Calculated properties

Fe2BP3O12 in P63/m / AM05 / average volume per atom 12 Å³ per atom; vs experiment: volume = 11.49 Å³/atom (293 K, diffraction)